MACE-MPA-0 (machine-learned potential) predicts that MnFeCo₃Ni₃ [Cccm] (+1% biaxial strain in the (001) plane) has an average volume per atom of 11.4 A^3/atom. r2SCAN+D3(BJ) predicts that HgP₂ [P6₃/mmc] (+1% biaxial strain in the (0001) plane) has a calculated band-gap energy of 0.44 eV. r²SCAN gives Ga2Se2Te [I41md] (+0.75% biaxial strain in the (001) plane) (remark: doubtful) a hole effective mass (harmonic mean over directions) of 0.502 m_e. MACE-MPA-0 (machine-learned potential) gives MnTiCl₆ [R3̄] an average volume per atom of 24.1 A^3/atom. LDA (VWN) gives iron platinum [R3̄m] a density of states N(E) averaged over approximately E_F ± 0.2 eV of 0.791 states/eV per atom, a mean Fermi speed of 4.350 10⁵ m/s, a spin polarization near the Fermi level of -43.18 % and a maximum atom-resolved spin moment of 2.785 μ_B. As measured, FePt (CuAuI type, P4/mmm) has an ordered moment of 2.8 μB (for Fe, 300 K, ordered, moment parallel to c, neutron diffraction). r2SCAN+rVV10 gives Pb₆SSeTe₄ [Cm] a formation energy from the elements of -0.55 eV per atom. r2SCAN+rVV10 gives ZrWS₃Se [Pm] a formation energy from the elements of -1.09 eV per atom. GGA-PBEsol predicts that RbKCsP [P6₃mc] (remark: without LO-TO splitting) has a highest-frequency Γ mode without LO–TO splitting of 175 1/cm. PET-OMat-S (machine-learned potential) predicts that Mn₅Al₆ [Immm] has an average volume per atom of 13.8 A^3/atom. HSE06 predicts that Na₃Cu₃P₂S₈ [P1] has an average volume per atom of 20.6 A^3/atom. PBEsol+U+SOC predicts that NdVO₃ [Pm3̄m] (remark: doubtful) has a maximum atom-resolved spin moment of 3.067 μ_B. r2SCAN+D3(BJ) gives bismuth monoiodide [Pm3̄m] an average volume per atom of 32.2 A^3/atom. As measured, BiI (C2/m) has a volume of 39.78 Å³/atom (diffraction). DD-RSH-CAM gives C₁₃H₁₀N₄O₅ [C2] a calculated band-gap energy of 4.40 eV. r²SCAN gives Nb₃NiO₈ [Cm] a density of states N(E) averaged over approximately E_F ± 0.4 eV of 0.206 states/eV per atom, a spin polarization near the Fermi level of -6.76 % and a maximum atom-resolved spin moment of 1.667 μ_B. r2SCAN+rVV10 predicts that Cu2PtNiAl4 [P4/mmm] has a density of states N(E) averaged over approximately E_F ± 0.4 eV of 0.225 states/eV per atom. GGA-PBEsol gives Ta3W2Mo3 [Imm2] (+1% biaxial strain in the (010) plane) an average volume per atom of 16.4 A^3/atom.